Computed values

[LAK + Landauer transport] Mo_Ni substitution at the Σ3 (112)[1-10] STGB in CsCl-type NiAl, number of solute atoms per unit GB area = 4.98 nm⁻² (remark: the same calculation in r2SCAN missed its lab check on pure metals' clean boundaries; may not be converged): ΔRA relative to the clean boundary = 0.8 fΩ m², specific resistance = 1.11 fΩ m², average probability of electron reflection = 53.6 %, areal Landauer conductance = 0.4848 ×10¹⁵ S/m²
[LAK ΔSCF on r2SCAN geometries] amorphous InGaZnO4 (cooled at 270 K/ps), In atom (neighbours O at 2.05, 2.06, 2.08 and 2.08 Å; nearest metal Zn at 3.00 Å; 2.4 Å from the defect) at an O vacancy (charge +2; the missing O was bonded to 1 In and 2 Zn; nearest metals Zn at 1.9 Å, Zn at 2.3 Å, In at 2.4 Å, Zn at 3.3 Å and In at 3.3 Å) (remark: not checked against measurements; a learned potential made the glass; without the cell's charged background, about 0.2 eV higher per unit of positive charge): EB(In 3d) − ⟨EB(In 3d, defect-free film)⟩ = 0.77 eV
[r2SCAN+rVV10] substrate-free Hf0.5Zr0.5O2 film with a thickness of 12 cation layers, cut parallel to the (001) plane of the polar Pca21 crystal, polar axis along c, alternating Hf and Zr planes, clean surfaces labeled by the as-cut polarization (remark: not checked against measurements; the film left that phase as it relaxed, and what it became depends on the search): slab energy in excess of the bulk crystal divided by the total area of both surfaces = 2.102 J/m2, excess energy over the monoclinic bulk crystal (space group P21/c) = 328.5 meV per cation, vacuum level difference between the polar faces (positive minus negative) = 0.00 eV
[HSE06 hybrid DFT] zinc-blende Ge0.5Si0.5 [F-43m], Au substituting for Si (Au_{Si}): q_max (stable charge states) = 1 e, minimum stable charge q_min = -1 e
[HSE06 on r2SCAN+rVV10 geometries] a free-standing (101) film of 8 cation layers cut from polar orthorhombic (Pca21) ZrO2, polar axis c, with 1 × (3 O replaced by 2 N) on each face per 37 Å² cell, faces named by its polarization as cut (remark: not checked against measurements; the film left that phase as it relaxed, and what it became depends on the search; the k-mesh can miss a band edge): ionisation energy of the positively polarised face = 5.74 eV, IP (P⁻ surface) = 5.79 eV, electron affinity (positive polarization face) = 1.51 eV, electron affinity of the negative polar surface = 1.56 eV, computed band gap (counting any surface states) = 4.2 eV
[r2SCAN with semicore states] amorphous oxide of Ga and Zn in the atomic ratio 1:1, Zn atom (bonded to 4 O at 1.91 to 2.02 Å), pristine structure from quench run 2 (remark: such values missed their lab check; a learned potential made the glass): ⁶⁷Zn quadrupole coupling constant (C_Q) = 21.7 MHz
[r2SCAN+rVV10//rev-vdW-DF2] Sc(C2H5)Cp2 adsorbed on Al/Sc-terminated Al3Sc(111) (remark: the same calculation in rev-vdW-DF2 missed its lab check; some starts fell apart, so it may be short-lived): formation energy (reference species: Sc(s), CH4(g), H2(g)) = 10.77 eV
[ωB97X-D3(BJ)] gaseous PtO3⁻, doublet, anion of: platinum trioxide: ZPVE = 0.191 eV
[LC-ωPBE-D3(BJ)/SMD//B3LYP-D4] Si-N hydrolysis in Si(NH2)2F-NHSiH3 (SiN cluster model, aqueous, F⁻-assisted), 3 extra explicit H2O, [etchant] = 1 M, associative pathway (remark: this method missed its lab check): Gibbs free energy of the reactant complex relative to the separated reactants at 25 °C = 23.5 kJ/mol, Gibbs energy of activation for TS1 measured from the separated reactants (Si-O formation and H transfer, 25 °C) = 65.6 kJ/mol, ΔG(INT1, adduct) at 25 °C relative to separated reactants = 44.9 kJ/mol, free energy at 25 °C of the second activated complex (2 hydrogen transfers) relative to the sum of the individual reactant free energies = 49.2 kJ/mol, second-intermediate free energy referenced to the free reactants (adduct, 25 °C) = -14.0 kJ/mol, TS3 Gibbs energy vs. free reactants (2 H transfers, 25 °C) = 49.7 kJ/mol
[r2SCAN+rVV10] bare monoclinic HfO2(-111), reaction MoCl5 → MoCl4* + Cl* (dissociative adsorption), 1.31 nm² cell: TS distance between the Mo and O atoms that become bonded = 1.76 angstrom, TS distance between the Cl and Hf atoms that become bonded = 2.45 angstrom, TS bond length of the Mo–Cl bond that is cleaved = 3.31 angstrom, νi(TS), lower bound = 70 1/cm
[rev-vdW-DF2 on r2SCAN+rVV10 geometries] single Co atom on S-deficient freestanding monolayer GaS, one S atom removed from the top surface (remark: not checked against measurements; a trap on the path costs more to leave; from below, a trap on the path costs more to leave; leaving the opening costs more): energy barrier for penetration through the sheet from above, measured from the landing site = 1.20 eV, penetration barrier from below, relative to the landing site = 0.23 eV
[optB88-vdW//r2SCAN+rVV10] W (110), bare, reaction [C2H3O2]* + MoO2Cl2 → Cl* + [C2H3O2]MoO2Cl* at a full inhibitor layer of acetic acid (bound by AcOH → C2H3O2* + ½ H2; 7.4 per nm²), 1.48 nm² supercell (remark: not checked against measurements; an unconfirmed saddle; the adsorbed precursor is ionized, so this holds only at about one per cell): activation barrier relative to the adsorbed state = 2.15 eV
[r2SCAN+rVV10] ZrF4(100) in the β phase, ligand transfer F* + HCl → Cl* + HF, which hands Cl to a top Zr atom (originally bonded to 6 F), 1.54 nm² surface cell: Bader charge on the reacting Zr atom in the transition state = 2.87 e, Bader charge on the reacting F atom in the transition state = -0.70 e, Bader charge on the reacting H atom in the transition state = 0.54 e, Bader charge on the reacting Cl atom in the transition state = -0.49 e
[PBEsol + Kubo-Greenwood] CuAl2 [I4/mcm], randomly placed Al vacancies, 6.2 per 100 lattice sites, or 9% of the Al sites, atoms at rest, averaged over directions (remark: not checked against measurements): electrical resistivity in the T → 0 limit = 25.5 μΩ-cm, residual resistivity per unit defect concentration = 4.1 μΩ cm per % of sites
[HSE06 hybrid DFT] tetragonal (P42/nmc) ZrO2 doped with Al on 6.25% of the cation sites, with compensating vacancies on 1.56% and uncompensated vacancies on 1.56% of the O sites, zero stress, one Zr30Al2O62 special quasirandom structure (SQS) (remark: not checked against measurements): computed band gap (counting any defect levels) = 2.2 eV
[r2SCAN+rVV10] Mn single atom on defective free-standing 1H-MoTe2 monolayer with one missing Mo atom (remark: not checked against measurements; a trap on the path costs more to leave; leaving the opening costs more): penetration barrier through the sheet from the landing site = 0.44 eV
[PBEsol ΔSCF on r2SCAN geometries] C [Fd-3m], N on C's site next to interstitial H, charge 0, atom: C with 1 H at 1.04 Å and 3 C at 1.49 Å, 1.0 Å from the defect (remark: such values missed their lab check; it made C-H's shift too negative): C 1s XPS chemical shift relative to the defect-free host = -2.21 eV
[RPBE on rescaled r2SCAN geometries] RuTi [Pm-3m]: formation energy per atom = -0.7 eV/atom; vs experimental value: formation enthalpy = -154 kJ/mol (by calorimetry)
[rev-vdW-DF2] a 5-layer stack of WSe2 in AbA CaC BcB CbC BaB stacking, sites lettered from the bottom, anions in capitals (remark: not checked against measurements): separation of the closest atomic planes of layers 1 and 2 (numbered bottom to top) = 3.185 angstrom, separation of the closest atomic planes of layers 2 and 3 (numbered bottom to top) = 3.186 angstrom, separation of the closest atomic planes of layers 3 and 4 (numbered bottom to top) = 3.178 angstrom, separation of the closest atomic planes of layers 4 and 5 (numbered bottom to top) = 3.186 angstrom
[ωB97M-V/SMD//B3LYP-D4] third intermediate in the aqueous cleavage of the Si-N bond of Si(NH2)2(OH)-NHSiH3 (a cluster model of silicon nitride) by water (helped by NH3), 3 further explicit waters, etchant at 1 mol/L, associative path; at this point: adduct: Wiberg bond index of the Si–N bond to the leaving group = 0.41, IAO partial charge of the central Si = 1.77 e, net atomic charge of the leaving N from IAO population analysis = -0.96 e
[rev-vdW-DF2] antiparallel bilayer of CdI2-type ZnCl2 on H-MoTe2 in AbA BaC stacking, registry given bottom first, anions in caps, strained to a shared lattice constant a (remark: not checked against measurements): valence band maximum with respect to the top-surface vacuum level = -4.979 eV, E_CBM − E_vac (top side) = -3.852 eV
[RPBE + harmonic transition-state theory on rescaled r2SCAN geometries and vibrations] ruthenium [P6_3/mmc], interstitial P (P_{i}) diffusion, along the [001] axis of most rapid transport, exposed to PH3 and H2 at 1 bar each, treated as a dilute solid solution with no compound precipitation (remark: not checked against measurements; the small cell strains the interstitial, raising its energy; the small cell strains the saddle, raising its energy): log10 permeability in atoms/(m·s) at 100 °C = -32.4, log10 permeability in atoms/(m·s) at 400 °C = -7.8, log10 permeability in atoms/(m·s) at 800 °C = 3.7
[optB88-vdW//rev-vdW-DF2] decomposition of Ir(C2H4)* to Ir* + C2H4* over silicon-terminated IrSi(011) (indexed with b < a < c) (remark: this method puts whole depositions too far uphill): reaction energy relative to isolated adsorbed species, without coadsorbate interactions = 0.62 eV
[transition-state theory on r2SCAN+rVV10] a-SiO2 with an OH site density of 4.1 sites/nm², butylphosphonic acid adsorbed, 1.45 nm² supercell (remark: not checked against measurements; one patch of a glass that a learned potential made; the slab has a lower form): activation energy for molecular desorption from the Arrhenius equation at 250 °C = 1.54 eV, log10(ν_des / s⁻¹) for desorption of the intact molecule at 250 °C = 20.7, 150 °C rate constant for desorption as the intact molecule, as log10(k/s⁻¹) = 2.3, 250 °C rate constant for desorption as the intact molecule, as log10(k/s⁻¹) = 5.8, 350 °C rate constant for desorption as the intact molecule, as log10(k/s⁻¹) = 8.2, 450 °C rate constant for desorption as the intact molecule, as log10(k/s⁻¹) = 9.9
[r2SCAN+rVV10//rev-vdW-DF2] NCHO/Cu(111) adsorption system (remark: the same calculation in rev-vdW-DF2 missed its lab check): E_f (vs. NH3(g), CH4(g), H2O(g), H2(g)) = 2.47 eV
[LDA on r2SCAN+rVV10 geometries] short-circuited Mo(110)/Hf0.5Zr0.5O2(001)/Mo(110) capacitor with a polar Pca2_1 film, 8 cation planes thick, ordered alloy, bcc Mo strained to fit the film, abrupt single-domain model, polarization counted from cubic fluorite, with Nb in place of all the outermost cations and 1/2 O added for each outermost cation at its top interface, polarized away from the top interface (remark: the same calculation in HSE06 missed its lab check): electron injection barrier at the electrode from which the polarization points away = 1.76 eV, electron barrier Φe at the interface with positive bound polarization charge = 1.16 eV, hole injection barrier at the electrode from which the polarization points away = 2.23 eV, EF − EV at the interface that the polarisation points towards = 2.83 eV
[DFT-LDA] calcium-doped Hf0.5Zr0.5O2, monoclinic P21/c polymorph, 6.25% cation-site substitution, 3.12% of O sites vacant as compensation, zero stress, one Hf15Zr15Ca2O62 special quasirandom structure (SQS): orientationally averaged static dielectric constant, clamped cell = 17.9, lowest eigenvalue of the clamped static dielectric tensor = 14.9, intermediate principal static dielectric constant (strain-clamped) = 18.8, greatest principal value of the static relative permittivity tensor at zero strain change = 19.9
[r2SCAN+rVV10] bare Si(100), with buckled dimers (p(2×2)), band of the antisymmetric C-H stretch of CH3 bonded to N (the lower in wavenumber of 2 such; one mode per cell) at the reacting site after the step Hf(NEtMe)4 → Hf(NEtMe)3* + NEtMe*, 1.2 nm² cell (remark: not checked against measurements; this method's intensities are noisy on Si and Ge, and weak ones by twofold or more; the product may have lower forms): integrated IR absorption intensity per cell, polarised along the surface normal = 9.6 km/mol
[optB88-vdW//rev-vdW-DF2] HF_ad on the Si termination of tetragonal MoSi2(112) already bearing F adatoms at an areal density of 14.5 nm⁻², surface cell area 1.24 nm² (remark: the same calculation in rev-vdW-DF2 missed its lab check on clean surfaces; the surface itself rearranges; an adsorbed state may be short-lived; the layer has a lower arrangement that the search missed; may include a further rebuilding of the surface): adsorbate binding energy (negative = attractive) = -0.34 eV, change in E_ads with respect to the pristine surface (positive = less strongly bound) = -0.05 eV
[HSE06 on r2SCAN geometries] GaN [F-43m], interstitial Li at the intrinsic stacking fault on (111), charge +1 (remark: not checked against measurements): minimum segregation energy over sites in the planar fault, for the side of the polar fault on which the defect has the lower energy, negative if bound to the fault = 0.371 eV, dopant segregation energy at the most favorable site near the fault, taken from the side of the polar fault with the lower dopant energy, negative values meaning segregation is favored = -0.009 eV
[r2SCAN meta-GGA] amorphous oxide of In and Ga in the atomic ratio 1:1, In atom (neighbours O at 2.14, 2.15, 2.16, 2.18, 2.18 and 2.24 Å; nearest metal Ga at 3.04 Å; 4.72 Å from the defect) at an O vacancy (charge +1; the missing O was bonded to 2 In and 1 Ga; nearest metals Ga at 1.7 Å, In at 1.9 Å, In at 2.7 Å, Ga at 3.1 Å and Ga at 3.2 Å) (remark: not checked against measurements; a learned potential made the glass; this method's Ga and In couplings were 30 to 70% too small in two measured radicals; the isotropic part lacks core polarization; this form is never the stable one in HSE06): A_iso(¹¹⁵In) = 68.4 MHz, smallest-magnitude principal value of the ¹¹⁵In hyperfine tensor = 65.3 MHz, middle eigenvalue of the In-115 hyperfine matrix (ordered by magnitude) = 65.5 MHz, ¹¹⁵In hyperfine coupling tensor principal component (largest in magnitude) = 74.4 MHz
[r2SCAN + SOC] Mo3Re2C [P4_132], relaxed using the r2SCAN functional: ballistic-limit conductance per cross-sectional area, current crossing the (001) plane = 0.346 ×10¹⁵ S/m², ballistic-limit conductance per cross-sectional area, current crossing the (110) plane = 0.327 ×10¹⁵ S/m², ballistic-limit conductance per cross-sectional area, current crossing the (111) plane = 0.328 ×10¹⁵ S/m²